Calculated properties

## ZrNbN2 in #51, using the TaNbN2 cell parameters
GGA-PBEsol results
density of states within about 0.2 eV of the Fermi level: 0.368 states/eV per atom

## Hf4Al in I4/m
r2SCAN+D3(BJ) results
density of states within about 0.2 eV of the Fermi level: 1.100 states/eV per atom

## WTi in #227
HSE results
density of states within about 0.2 eV of the Fermi level: 1.036 states/eV per atom

## Ca2InCuP2 in #187, using the Ca2AuCuP2 cell parameters
DFT-LDA results
density of states within about 0.2 eV of the Fermi level: 0.452 states/eV per atom

## TaSb2 in P4/nmm
r²SCAN results
density of states within about 0.2 eV of the Fermi level: 0.552 states/eV per atom
Drude plasma energy (mean over directions): 3.676 eV
Drude plasma energy (in the basal plane): 4.183 eV
Drude plasma energy (along c): 2.354 eV
resistivity times mean free path, ρλ (mean over directions): 18.04 10⁻¹⁶ Ω m²
resistivity times mean free path, ρλ (in the basal plane): 15.02 10⁻¹⁶ Ω m²

## Ge3C in #164
GGA-PBEsol results
density of states within about 0.2 eV of the Fermi level: 0.207 states/eV per atom
shear modulus (Hill average): 48.93 GPa
Young's modulus (Hill average): 124.9 GPa
elastic constant C11: 140.0 GPa
elastic constant C12: 61.48 GPa
elastic constant C13: 55.26 GPa

## Zr6GaSi in #200, using the Nb6GaSi cell parameters
DFT-LDA results
density of states within about 0.2 eV of the Fermi level: 1.184 states/eV per atom

## MgRuIrGa in #216
HSE results
density of states within about 0.2 eV of the Fermi level: 0.575 states/eV per atom
mean Fermi velocity: 7.048 10⁵ m/s
shear modulus (Hill average): 98.19 GPa
Young's modulus (Hill average): 252.2 GPa
elastic constant C11: 303.4 GPa
elastic constant C12: 140.1 GPa

## TaTiWMo in #216
HISS results
density of states within about 0.2 eV of the Fermi level: 1.020 states/eV per atom
mean Fermi velocity: 6.087 10⁵ m/s

## ZrV4W in #216, using the TiV4W cell parameters
r2SCAN+SOC results
density of states within about 0.2 eV of the Fermi level: 1.246 states/eV per atom

## IrRh2Pt in I4/mmm
OFR2 results
density of states within about 0.2 eV of the Fermi level: 1.194 states/eV per atom
mean Fermi velocity: 4.454 10⁵ m/s

## AgAl7 in #69
r²SCAN results
density of states within about 0.2 eV of the Fermi level: 0.327 states/eV per atom

## B2 CoGa, uniaxial [001] strain of +2%, laterally clamped
SG4 results
remark: doubtful: the average over energy may be far from the value at the Fermi level itself, and can even change the other way
density of states within about 0.2 eV of the Fermi level: 0.669 states/eV per atom
mean Fermi velocity: 2.707 10⁵ m/s

## SrCaPt2Ge6 in #38, using the BaSrPt2Ge6 cell parameters
HSE results
density of states within about 0.2 eV of the Fermi level: 0.284 states/eV per atom

## Ge5Si2C in #156, [11-20] axis strained uniaxially by +1.5%
GGA-PBEsol results
density of states within about 0.2 eV of the Fermi level: 0.087 states/eV per atom
energy relative to the unstrained cell: 1.670 meV/atom
uniaxial stress, positive in tension: 1.875 GPa

## YFeSi in #129
DFT-LDA results
density of states within about 0.2 eV of the Fermi level: 0.973 states/eV per atom

## SrPtZn in #194, using the BaPtZn cell parameters
PBEsol+SOC results
remark: doubtful
density of states within about 0.2 eV of the Fermi level: 0.435 states/eV per atom

## LaZrCo2Ga2 in #164
DFT-LDA results
density of states within about 0.2 eV of the Fermi level: 0.823 states/eV per atom

## LaYPd2 in #123
r²SCAN results
density of states within about 0.2 eV of the Fermi level: 0.740 states/eV per atom
mean Fermi velocity: 5.044 10⁵ m/s
Drude plasma energy (mean over directions): 5.504 eV
Drude plasma energy (in the basal plane): 5.649 eV
Drude plasma energy (along c): 5.203 eV
resistivity times mean free path, ρλ (mean over directions): 10.16 10⁻¹⁶ Ω m²

## TaAlSi in #153
rSCAN results
density of states within about 0.2 eV of the Fermi level: 0.408 states/eV per atom

## Ti2Pt2NiCuAl2 in #115
MS-PBEl results
density of states within about 0.2 eV of the Fermi level: 0.609 states/eV per atom

## L21 NbCo2Al, +3% [001]/[110] shear strain
DFT-LDA results
density of states within about 0.2 eV of the Fermi level: 0.748 states/eV per atom
mean Fermi velocity: 2.225 10⁵ m/s
spin polarisation near the Fermi level: 2.04 %
largest spin moment on one atom: 0.841 μB
measured: unstrained NbCo2Al (Fm-3m): ordered moment 0.67 μB (for Co)

## 2H-TaSe2, [1-100] axis strained uniaxially by +0.8%
HSE06+D3(BJ) results
density of states within about 0.2 eV of the Fermi level: 0.645 states/eV per atom
energy relative to the unstrained cell: 0.638 meV/atom
uniaxial stress, positive in tension: 1.273 GPa

## YVOSe2 in #12
GGA-PBEsol results
density of states within about 0.2 eV of the Fermi level: 0.732 states/eV per atom
spin polarisation near the Fermi level: 96.71 %
largest spin moment on one atom: 1.753 μB